MACE-MPA-0 (machine-learned potential) run on trigonal CoFeNi [P3m1] finished: enthalpy of formation = 0.03 eV per atom
HSE06 run on tetragonal zirconium germanate [P4/nbm] finished: theoretical bandgap = 5.41 eV
PBEsol run on monoclinic AlAs3Ga3Sb [Cm], ε = +1.6% along [001], all other strain components zero finished: theoretical direct gap Eg,dir = 0.206 eV
PBE run on hexagonal Fe4MnNb [P-6m2], (0001) biaxial strain, ε = +2% finished: net magnetization = 1.74 μB/atom
LDA run on monoclinic S2SnSr [P21/c], with the lattice vectors of BaSnS2 finished: average nearest-neighbour interatomic distance = 2.706 angstrom, ⟨dNN⟩ (Sr site, 6-fold coordination) = 3.061 angstrom
PBE run on Al3PAs2 [I-4m2] finished: elastic stiffness c13 = 52.85 GPa, elastic stiffness c33 = 110.4 GPa, elastic stiffness c44 = 54.00 GPa, Poisson's ratio νH in the Hill approximation = 0.256, empirical Vickers hardness estimate = 6.362 GPa, polycrystalline longitudinal elastic wave velocity vl = 6.330 km s⁻¹
rVV10 run on monoclinic Pd2S2SeTe [P21], under 8 GPa finished: N(E) within ~0.4 eV of EF = 0.548 states/eV per atom
MACE-MPA-0 (machine-learned potential) run on SnSiO4 [P-3m1] finished: enthalpy of formation = -2.01 eV per atom
LDA run on Si3Ge2Sn [P3m1] finished: lowest optical phonon frequency at Γ (imaginary shown as negative) = 56.86 1/cm
MACE-MPA-0 (machine-learned potential) run on GeSiCSn [R3m], -2% uniaxial strain along [0001] finished: volume per atom = 18.7 Å³/atom
PBEsol run on ZrVS2Se2, sheet (remark: doubtful) finished: net magnetization = 0.16 μB/atom
PET-MAD-S 1.6 (machine-learned potential) run on hexagonal C2TaV [P-6] finished: enthalpy of formation = -0.15 eV per atom
PBEsol run on TaNb [Cmmm] (remark: without LO-TO splitting) finished: highest Γ-point phonon frequency = 172 1/cm
PBEsol run on GaP [F-43m], on the lattice of InP (remark: without LO-TO splitting) finished: highest Γ-point phonon frequency = 276 1/cm; vs expt.: unstrained GaP (zincblende, F-43m): highest zone-centre phonon = 365 cm⁻¹ (quoted experimental phonon frequency)
PBEsol run on tetragonal KMgN2Y [P-4m2], under 1 GPa (remark: without LO-TO splitting) finished: highest Γ-point phonon frequency = 519 1/cm
SevenNet-l3i5 (machine-learned potential) run on trigonal CdPb2Te3 [P-3m1] finished: bulk modulus = 41 GPa